When the ordered Ta0.6Nb0.4C (001) surface [Immm, no. 71] (film thickness 15.7 Å) is calculated with r²SCAN, the density of states within about 0.2 eV of the Fermi energy is 0.354 states/eV per atom.
In the lab, BiF3 (phase not stated) shows a formation enthalpy of -909.2 kJ/mol, or -2.356 eV/atom (298.15 K). When BiF3 [Cmcm] is calculated with HSE, the E_f is -2.4 eV per atom.
As measured, undoped MgTa2O6 (P42/mnm) has a band gap of 4.28 eV (absorption edge in optical transmission). We ran HISS on a substitutional Ni impurity at the Mg site in trirutile magnesium tantalate (1/4 substitution) and found that its calculated widest band gap in the vicinity of the Fermi level is 5.221 eV, its calculated energy gap between occupied and unoccupied states is 5.221 eV, its net μ_spin per cell is 2 μB and its maximum site-projected spin moment is 1.786 μB.
When a substitutional Br impurity at the O site (next to 4 Ta) in Ta6Mg3O11 [P-3m1, no. 164] (1/22 substitution) is calculated with HSE, the calculated energy gap between occupied and unoccupied states is 0.000 eV.